DFT results

compound & symmetry & case & method & average volume per atom [Å³ per atom] & observed \\
\hline
AlGaN2 & R3m & at p = 1.5 GPa & PET-MAD-S 1.6 (machine-learned potential) & 10.8 & - \\
B3 BeSe & - & ε_[110] = -2.4%, uniaxial & MACE-MPA-0 (machine-learned potential) & 17.6 & - \\
zinc-blende AlAs & - & ε_[111] = +2.25%, uniaxial & PET-MAD-S 1.6 (machine-learned potential) & 23.2 & unstrained AlAs (F-43m): volume = 22.67 Å³/atom (diffraction) \\
delafossite AgInO2 & R-3m & +1.2% biaxial strain in the (0001) plane & PET-MAD-S 1.6 (machine-learned potential) & 15.0 & unstrained AgInO2 (R-3m): volume = 14.63 Å³/atom (diffraction) \\